Simulation summary

We ran AM05 on FePO3 (space group R3m) and found that its volume is 12.5 Å³ per atom.

Measurements on TiN (Fm-3m) find a volume of 9.49 Å³/atom (diffraction). We ran GGA-PBEsol on osbornite (titanium mononitride) and found that its volume is 9.3 Å³ per atom.

We ran GGA-PBEsol on OsO3 (osmium trioxide) (space group Pm-3m) (remark: doubtful: two programs disagree under PBEsol) and found that its volume is 13.1 Å³ per atom.

When LiInSe2 (lithium indium selenide) (space group Pna21) ((010) in-plane biaxial strain of -3%) is calculated with GGA-PBEsol, the volume is 25.3 Å³ per atom.

Measurements on ZnIn2Se4 (I-4) find a volume of 26.60 Å³/atom (diffraction). We ran PET-OMAD-S (machine-learned potential) on defect stannite zinc indium selenide and found that its volume is 26.6 Å³ per atom.

In the lab, Sn (Fd-3m) at ambient pressure shows a volume of 34.19 Å³/atom (diffraction). We ran GGA-PBEsol on alpha-Sn (space group Fd-3m) (at 2 GPa) and found that its volume is 33.5 Å³ per atom.

We ran GGA-PBE on Li2Ag4PtNi (space group R-3m) and found that its volume is 15.6 Å³ per atom.

When PbSi5Ge4C2 (space group Cm) is calculated with PET-OMat-S (machine-learned potential), the volume is 19.1 Å³ per atom.